## ZrTi3O8 (Immm), -1% biaxial strain in the (001) plane
rigid-ion Morse (force field) results
cell volume per atom: 11 Å³ per atom

## intermetallic BeFeNi<sub>2</sub> (P4/mmm), +0.75% biaxial strain in the (001) plane
DFT-PBE results
cell volume per atom: 10 Å³ per atom

## TiZrS4 (P3m1)
PBE+D3(BJ) results
cell volume per atom: 20 Å³ per atom

## intermetallic TiW (Cmmm)
DFT-PBE results
cell volume per atom: 16 Å³ per atom

## yttrium aluminum oxide Y<sub>3</sub>AlO<sub>6</sub> (R3)
MACE-MPA-0 (machine-learned potential) results
cell volume per atom: 13 Å³ per atom

## Mo3ReS8 (P-6m2), ε_[1-100] = -3%, uniaxial
PBE+D3(BJ) results
cell volume per atom: 17 Å³ per atom

## ordered Ge<sub>0.25</sub>Si<sub>0.75</sub> (R3m)
DFT-PBEsol results
cell volume per atom: 21 Å³ per atom

## magnesium manganese oxide Mg<sub>2</sub>Mn<sub>3</sub>O<sub>8</sub> (C2/m)
WC results
cell volume per atom: 10 Å³ per atom

## W2MoO9 (Cmmm), +3% biaxial strain in the (001) plane
DFT-PBEsol results
cell volume per atom: 16 Å³ per atom

## Hf4NbN5 (I4/mmm), +4.5% biaxial strain in the (001) plane
DFT-PBEsol results
cell volume per atom: 12 Å³ per atom

## PbSrSn2O6 (Fm-3m)
DFT-PBE results
cell volume per atom: 14 Å³ per atom

## cadmium mercury zinc telluride Cd<sub>2</sub>HgZnTe<sub>4</sub> (P3m1), P3m1 order with 40% unlike pairs
SevenNet-l3i5 (machine-learned potential) results
cell volume per atom: 35 Å³ per atom

## Ta2CN (P4/nmm), +3% biaxial strain in the (100) plane
DFT-PBE results
cell volume per atom: 11 Å³ per atom

## Co2PtCu4 (R3m), -2.4% biaxial strain in the (0001) plane
DFT-PBEsol results
cell volume per atom: 12 Å³ per atom

## nickel monosilicide (P4/mmm)
SevenNet-l3i5 (machine-learned potential) results
remark: doubtful: it relaxed to a cell whose proportions differ from the given one's by over 8%
cell volume per atom: 11 Å³ per atom
experiment: NiSi (Pnma): volume = 12.10 Å³/atom (diffraction)

## CsCl-type cesium bromide (Pm-3m), at 3 GPa
r2SCAN+D3(BJ) results
cell volume per atom: 35 Å³ per atom

## thortveitite-type scandium disilicate
AM05 results
cell volume per atom: 11 Å³ per atom
experiment: volume = 11.47 Å³/atom (diffraction)

## ordered In<sub>0.75</sub>Ga<sub>0.25</sub>Se (P3m1), +1% uniaxial strain along [0001]
PBE+D3(BJ) results
cell volume per atom: 28 Å³ per atom

## TiVCN (P4/mmm)
LAK results
cell volume per atom: 10 Å³ per atom

## tantalum nitride Ta<sub>8</sub>N<sub>5</sub> (Cmmm)
DFT-PBE results
cell volume per atom: 13 Å³ per atom

## wurtzite LiF (P63mc)
DFT-PBE results
cell volume per atom: 10 Å³ per atom
experiment: LiF (Fm-3m): volume = 8.17 Å³/atom (diffraction)

## rocksalt zinc sulfide
DFT-PBEsol results
cell volume per atom: 16 Å³ per atom
experiment: ZnS (8-layer polytype, P63mc): volume = 19.71 Å³/atom (diffraction)

## hcp magnesium
DFT-PBE results
cell volume per atom: 23 Å³ per atom
experiment: volume = 23.79 Å³/atom (diffraction)

## HfWMo2N4 (P2/m), at 6 GPa
DFT-PBE results
cell volume per atom: 10 Å³ per atom

## scandium aluminate (C2/c), at 4 GPa
DFT-r2SCAN results
cell volume per atom: 9 Å³ per atom
experiment: ScAlO3 (Pnma) at ambient pressure: volume = 9.30 Å³/atom (283 K, diffraction)

## TaNbRu2 (P4/mmm), -1.6% biaxial strain in the (001) plane
PET-OMat-S (machine-learned potential) results
cell volume per atom: 16 Å³ per atom

## potassium tetraselenoantimonate (R3c)
DFT-PBE results
cell volume per atom: 34 Å³ per atom
experiment: volume = 31.74 Å³/atom (diffraction)

## MgCu4Sn (F-43m), -1% uniaxial strain along [110]
DFT-r2SCAN results
cell volume per atom: 14 Å³ per atom

## intermetallic CoAg<sub>2</sub>Cu (R3m), -3% uniaxial strain along [0001]
DFT-PBE results
cell volume per atom: 15 Å³ per atom

## CaCu5-type SrCu<sub>5</sub>
PET-OMat-S (machine-learned potential) results
cell volume per atom: 16 Å³ per atom
experiment: volume = 16.21 Å³/atom (diffraction)

## ordered MgS<sub>0.5</sub>Se<sub>0.5</sub> (P3m1)
MACE-MPA-0 (machine-learned potential) results
cell volume per atom: 25 Å³ per atom

## indium gallium nitride InGa<sub>2</sub>N<sub>3</sub> (P3m1), +1% biaxial strain in the (0001) plane
DFT-PBEsol results
cell volume per atom: 13 Å³ per atom